Calculated properties

Q: What does rigid-ion Morse (force field) give for Ni2GeO4 (Fd-3m) (+1.6% biaxial strain in the (001) plane, other dimensions held)?
A: The energy relative to the unstrained cell is 6.417 meV/atom and the mean in-plane stress, positive in tension is 6.050 GPa.

Q: What does DFT-PBEsol give for the Au-Ag-In-Sn compound Au2Ag3In5Sn2 (Cm) (ε_biax = +1% in the (001) plane)?
A: The longest distance from Sn to its first shell of neighbours is 3.541 Å.

Q: What does DFT-PBE give for the barium scandium indium silicide BaScInSi2 (Cmmm) (ε_biax = -1.2% in the (001) plane)?
A: The density of states within about 0.2 eV of the Fermi level is 0.534 states/eV per atom and the mean in-plane stress, positive in tension is -0.789 GPa.

Q: What does PET-OMAD-S (machine-learned potential) give for the Re-Cu compound ReCu (P4/mmm)?
A: The bulk modulus is 257 GPa.

Q: What does rSCAN give for Pt2Al3 (P-3m1)?
A: The volume is 15.9 Å³ per atom.

Task: estimate the DFT-PBE result for L12 FePd3 (Pm-3m) (remark: without LO-TO splitting).
Answer: top optical phonon 208 cm⁻¹

Task: estimate the DFT-PBEsol result for ordered Sn0.25Ge0.75Se0.5S0.5 (Pm) (ε_biax = +3% in the (001) plane).
Answer: hole mass (harmonic mean over directions) 0.664 m_e

Task: estimate the DFT-PBEsol result for perovskite potassium zinc trifluoride (Pm-3m).
Answer: mean electron mass 0.44 electron masses

Task: estimate the DFT-PBEsol result for ordered GaSb0.25As0.75 (P3m1).
Answer: energy of formation -0.23 eV per atom

Q: What does WC give for wurtzite cadmium monosulfide (ε_biax = +2.4% in the (11-20) plane)?
A: The calculated band gap is 0.86 eV.
As measured, unstrained CdS (P63mc) has a band gap of 2.42 eV.

Q: What does WC give for the titanium vanadium nitride Ti3V2N5 (R-3m) (P = 20 GPa) (remark: doubtful)?
A: The density of states within about 0.2 eV of the Fermi level is 0.468 states/eV per atom.

Task: estimate the rev-vdW-DF2 result for an isolated sheet of GeSc2SeTe3.
Answer: mean in-plane Young's modulus of the sheet 88.44 N/m

Task: estimate the DFT-PBEsol result for the Ti-Co-Be compound TiCo2Be (Fm-3m).
Answer: volume 10.6 Å³ per atom

Q: What does SevenNet-l3i5 (machine-learned potential) give for NaAgO (F-43m)?
A: The energy relative to the I4/mmm structure is 288.3 meV/atom.

Q: What does PBE+D3(BJ) give for Ge3PbC4 (P3m1)?
A: The density of states within about 0.2 eV of the Fermi level is 0.497 states/eV per atom.

Task: estimate the DFT-PBEsol result for 2H-BaMnO3 (P63/mmc) (at 4.5 GPa) (remark: not the ground state).
Answer: volume 12.9 Å³ per atom
Measurements on BaMnO3 (P63/mmc) at ambient pressure find a volume of 13.54 Å³/atom (diffraction).

Q: What does DFT-PBEsol give for L10 MnGa?
A: The density of states within about 0.2 eV of the Fermi level is 0.464 states/eV per atom, the mean Fermi velocity is 5.217 10⁵ m/s, the spin polarisation near the Fermi level is -25.65 % and the largest spin moment on one atom is 2.429 μB.

Q: What does HSE03 give for rutile NiF2 (P42/mnm)?
A: The calculated smallest direct gap is 5.584 eV and the largest spin moment on one atom is 1.791 μB.
In experiments on NiF2 (P42/mnm), the band gap is 9.0 eV and the ordered moment is 2 μB (rutile, for Ni).

Q: What does MACE-MPA-0 (machine-learned potential) give for hexagonal close-packed nickel?
A: The volume is 10.9 Å³ per atom.
In experiments on Ni (Fm-3m), the volume is 10.94 Å³/atom (293 K, diffraction).

Q: What does PET-OMat-S (machine-learned potential) give for Ge2SnSe2Te (I4/mmm)?
A: The volume is 26.5 Å³ per atom.

Task: estimate the PET-OMat-S (machine-learned potential) result for ordered W0.75Mo0.25Si2 (P2/m) (under uniaxial strain of +1.6% in the [001] direction).
Answer: volume 13.8 Å³ per atom

Task: estimate the DFT-PBE result for the sodium tin lead iodide Na2SnPbI6 (P4/m).
Answer: energy of formation -0.86 eV per atom

Task: estimate the HSE06@PBE result for an isolated sheet of Ga3P3H2.
Answer: calculated band gap 2.25 eV

Task: estimate the PBE+D3 result for Al3P2As (P3m1).
Answer: hole mass (harmonic mean over directions) 0.314 m_e, shear modulus (Hill average) 45.68 GPa, Young's modulus (Hill average) 115.0 GPa, elastic constant C11 149.2 GPa and elastic constant C12 49.19 GPa

Q: What does MACE-MPA-0 (machine-learned potential) give for SnGeSi2O8 (P3m1) (remark: without LO-TO splitting)?
A: The top optical phonon is 1159 cm⁻¹.

Task: estimate the GW (G0W0@PBE) result for stishovite (silicon(IV) oxide) (P42/mnm) (under uniaxial strain of +2.4% in the [110] direction).
Answer: calculated band gap 7.54 eV
In experiments on unstrained SiO2 (P42/mnm), the optical gap is 8.75 eV (single crystal, 290 K, optical absorption threshold).

Task: estimate the PET-OMat-S (machine-learned potential) result for B20 RuGe (ε_biax = +1.5% in the (001) plane).
Answer: volume 14.8 Å³ per atom

Q: What does MACE-MPA-0 (machine-learned potential) give for the yttrium cobalt boride YCo3B2 (P6/mmm)?
A: The energy of formation is -0.48 eV per atom.

Q: What does revPBE give for cubic perovskite calcium titanium trioxide?
A: The energy of formation is -2.92 eV per atom.
Measurements on CaTiO3 (Pnma) find a formation enthalpy of -1660.6 kJ/mol (298 K).

Q: What does DFT-PBE give for defect chalcopyrite zinc aluminum selenide ([001] axis strained by -3%, remaining dimensions unchanged)?
A: The mean electron mass is 0.19 electron masses.

Q: What does HSE06@PBE give for the zirconium platinum sulfide ZrPtS4 (C2/m) (ε_biax = -0.75% in the (100) plane)?
A: The calculated smallest direct gap is 1.486 eV.

Q: What does WC give for dimercury diiodide (HgI) (Fm-3m) (remark: doubtful: it includes the strain energy of another functional's geometry)?
A: The energy relative to the I4/mmm structure is 150.6 meV/atom.